* ordered Sn0.5Si0.5O2 [No. 65], neutral tin-on-silicon antisite defect, 24-atom cell: HSEsol calculated largest energy gap near the Fermi level 4.156 eV, calculated gap between the highest occupied and lowest unoccupied levels 4.156 eV
* tungsten telluride, neutral tellurium-on-tungsten antisite defect in a sheet, 36-atom cell: HSE06 (remark: doubtful) calculated largest energy gap near the Fermi level 0.466 eV
* gamma-lithium metaaluminate, sodium-for-lithium substitution, 1 in 8: HSE06 calculated largest energy gap near the Fermi level 6.125 eV, calculated gap between the highest occupied and lowest unoccupied levels 6.125 eV
* InGaSSe [No. 160], lead-for-indium substitution, 1 in 7: revPBE+D3(BJ) calculated largest energy gap near the Fermi level 0.340 eV, calculated gap between the highest occupied and lowest unoccupied levels 0.000 eV
* CdZn3Sn2O8 [No. 44]: vdW-DF-cx calculated largest energy gap near the Fermi level 0.768 eV, calculated gap between the highest occupied and lowest unoccupied levels 0.768 eV
* 2H-tungsten(IV) selenide, under +0.8% of biaxial strain in the (0001) plane: PBE calculated largest energy gap near the Fermi level 0.860 eV, calculated gap between the highest occupied and lowest unoccupied levels 0.860 eV [expt.: unstrained WSe2 (2H, P63/mmc): band gap = 1.2 eV (bulk, indirect)]
* Sc5InN6 [No. 10], neutral nitrogen vacancy (site 4 of 4), 24-atom cell: mBJ (remark: doubtful) calculated largest energy gap near the Fermi level 0.659 eV
* Pb2Bi2Te5 [Cm], Sn substituting for Bi (site 2 of 2), 1 in 8: r2SCAN calculated largest energy gap near the Fermi level 0.207 eV, calculated gap between the highest occupied and lowest unoccupied levels 0.000 eV
* Na2NiO2 [C2/m], Au substituting for Ni, 1 in 7: PBEsol (remark: doubtful: it relaxed to a cell whose proportions differ from the given one's by over 8%) calculated largest energy gap near the Fermi level 0.305 eV, calculated gap between the highest occupied and lowest unoccupied levels 0.305 eV
* In6SbAs2P3 [No. 157]: HSE06 calculated largest energy gap near the Fermi level 0.599 eV, calculated gap between the highest occupied and lowest unoccupied levels 0.599 eV
* GeSi5 [No. 119], boron-for-silicon substitution (site 2 of 3), 1 in 25: GFN1-xTB (tight binding) calculated largest energy gap near the Fermi level 0.434 eV, calculated gap between the highest occupied and lowest unoccupied levels 0.000 eV
* clinopyroxene MgGeO3 [C2/c]: PBE0@PBE calculated largest energy gap near the Fermi level 5.071 eV, calculated gap between the highest occupied and lowest unoccupied levels 5.071 eV [expt.: MgGeO3 (Pbca): optical gap = 5.68 eV (polycrystal, 295 K, diffuse reflectance)]
* ordered CdS0.5Se0.5 [No. 156], neutral sulfur vacancy, 36-atom cell: HSE06 calculated largest energy gap near the Fermi level 2.225 eV, calculated gap between the highest occupied and lowest unoccupied levels 2.225 eV
* ordered Hg0.5Zn0.5S [No. 8], neutral mercury-on-zinc antisite defect (site 1 of 3), 36-atom cell: HSE06+D3(BJ) calculated largest energy gap near the Fermi level 1.498 eV, calculated gap between the highest occupied and lowest unoccupied levels 1.498 eV
* Sb2SSeI2 [No. 31]: PBE+D3 calculated largest energy gap near the Fermi level 1.397 eV, calculated gap between the highest occupied and lowest unoccupied levels 1.397 eV
* InGaAl2O6 [No. 146]: PBE+D3(BJ) calculated largest energy gap near the Fermi level 2.906 eV, calculated gap between the highest occupied and lowest unoccupied levels 2.906 eV
* HfTi2VO8 [No. 6], iron-for-titanium substitution (site 2 of 2), 1 in 4: BLYP (remark: doubtful: the moment doesn't fit the electron count, so bands are partly filled on this k-mesh) calculated largest energy gap near the Fermi level 1.080 eV, calculated gap between the highest occupied and lowest unoccupied levels 0.035 eV
* RbKSe3 [P1], Te substituting for Se (site 2 of 4), 1 in 18: HSE06 calculated largest energy gap near the Fermi level 1.438 eV, calculated gap between the highest occupied and lowest unoccupied levels 1.438 eV
* BST 50/50 [No. 38], fluorine-for-oxygen substitution (site 1 of 4), 1 in 18: PBEsol calculated largest energy gap near the Fermi level 1.912 eV, calculated gap between the highest occupied and lowest unoccupied levels 0.000 eV [expt.: Ba0.5Sr0.5TiO3 (alloy, Pm-3m): optical gap = 3.96 eV (film)]
* α-aluminium oxide, neutral oxygen self-interstitial, 40-atom cell: LDA calculated largest energy gap near the Fermi level 4.572 eV, calculated gap between the highest occupied and lowest unoccupied levels 4.572 eV [expt.: undoped Al2O3 (R-3c): band gap = 9.0 eV]
* HfZrGe2O8 [I-4], P substituting for O (site 1 of 2), 1 in 16: PBE+rVV10L calculated largest energy gap near the Fermi level 1.096 eV, calculated gap between the highest occupied and lowest unoccupied levels 0.058 eV
* GaAl2As3 [No. 44], phosphorus-for-arsenic substitution (next to 2 Al and 2 Ga), 1 in 15: HSE06@PBE calculated largest energy gap near the Fermi level 2.079 eV, calculated gap between the highest occupied and lowest unoccupied levels 2.079 eV
* α-quartz beryllium difluoride [No. 152], neutral fluorine vacancy, 27-atom cell: PBEsol calculated largest energy gap near the Fermi level 5.020 eV, calculated gap between the highest occupied and lowest unoccupied levels 1.716 eV
* ordered KBr0.5Cl0.5 [No. 123]: r2SCAN calculated largest energy gap near the Fermi level 5.285 eV, calculated gap between the highest occupied and lowest unoccupied levels 5.285 eV
* GaAlO3 [No. 146], nitrogen-for-oxygen substitution (site 2 of 2), 1 in 24: HSE06@PBE (remark: doubtful) calculated largest energy gap near the Fermi level 2.784 eV [expt.: GaAlO3 (alloy, R-3c): band gap = 6.45 eV (film, XPS energy-loss onset)]
* Ca3SnSe4 [No. 47], neutral calcium-on-tin antisite defect, 32-atom cell: r2SCAN calculated largest energy gap near the Fermi level 1.601 eV, calculated gap between the highest occupied and lowest unoccupied levels 1.601 eV
* HfSeS [No. 164], tin-for-hafnium substitution (next to 6 Se), 1 in 12: PBE0 calculated largest energy gap near the Fermi level 1.322 eV, calculated gap between the highest occupied and lowest unoccupied levels 1.322 eV
* In3GaTe2Se2 [No. 156]: HSE06@PBE calculated largest energy gap near the Fermi level 0.777 eV, calculated gap between the highest occupied and lowest unoccupied levels 0.777 eV
* dolomite-type CaB2SnO6, antimony-for-tin substitution, 1 in 4: PBE calculated largest energy gap near the Fermi level 2.045 eV, calculated gap between the highest occupied and lowest unoccupied levels 0.167 eV
* strontium titanium oxide [No. 194], neutral oxygen vacancy (6-fold site), 30-atom cell: r2SCAN (remark: doubtful: the moment doesn't fit the electron count, so bands are partly filled on this k-mesh) calculated largest energy gap near the Fermi level 2.537 eV, calculated gap between the highest occupied and lowest unoccupied levels 0.000 eV [expt.: undoped SrTiO3 (perovskite, Pm-3m): band gap = 3.3 eV]
* SnSi11 [No. 8], arsenic-for-silicon substitution (site 3 of 11), 1 in 33: LDA calculated largest energy gap near the Fermi level 0.317 eV, calculated gap between the highest occupied and lowest unoccupied levels 0.000 eV
* In2GaN3 [No. 156]: HSE06 calculated largest energy gap near the Fermi level 0.949 eV, calculated gap between the highest occupied and lowest unoccupied levels 0.949 eV